First-principles data

InGa₃O₆ [#8], biaxial ε_∥ = +0.5%, (010) plane by HSE06@PBE -> calculated band gap 3.2 eV; vs experimental value: (In0.25Ga0.75)2O3 (alloy): band gap = 4.55 eV (PLD film)
cubic perovskite RbCdF₃, same cell size and shape as CsCdF₃ by GW (G₀W₀@PBE) -> calculated band gap 6.1 eV
Al₃GaO₆ [#146] by HSE06@PBE -> calculated band gap 6.3 eV; vs experimental value: Al3GaO6 (alloy, R-3c): band gap = 7.88 eV (film, XPS energy-loss onset)
HfSnSi₄Ge₆ [#21] by PBE (remark: doubtful: the gap is so narrow that the bands may be crossed or inverted) -> calculated band gap 0.1 eV
Ni2AuAlSb2 [R3m] by PBE -> calculated band gap 0.0 eV
rhombohedral BaTiO₃, strained +1.5% in shear between [0001] and [112̄0] by PBE -> calculated band gap 2.5 eV; vs experimental value: unstrained BaTiO3 (P4mm): band gap = 3.25 eV
GeSi2O6 [C2] by HSE06@PBE -> calculated band gap 6.5 eV
Cu2O [Pn-3m], +1.5% uniaxial strain along [110] by GW (G₀W₀@PBE) -> calculated band gap 1.0 eV; vs experimental value: unstrained Cu2O (cuprite, Pn-3m): band gap = 2.06 eV
BaNi₂P₂O₈ [#148] by vdW-DF-cx -> calculated band gap 1.5 eV
BiSb₃SeTe₅ [#8], ε_biax = -3% in the (001) plane, all other strains zero by HSE03 -> calculated band gap 0.3 eV
MgSiPAs [R3m], -1.5% biaxial strain in the (0001) plane by AM05 -> calculated band gap 0.0 eV
In₃GaN₄ [#6], uniaxially strained by +1% along [010] by HSEsol -> calculated band gap 1.0 eV
Ga2PSb [P3m1] by AM05 -> calculated band gap 0.0 eV
BaSi₂ [#191], uniaxially strained by +0.5% along [11̄00] by PBEsol -> calculated band gap 0.0 eV; vs experimental value: unstrained BaSi2 (phase not stated): band gap = 1.3 eV (indirect, approximate)
CrNbS₄ [#187], biaxial ε_∥ = +2.4%, (0001) plane by PBE (remark: doubtful) -> calculated band gap 0.0 eV
InGa₂As₃ [#44] by LAK -> calculated band gap 0.7 eV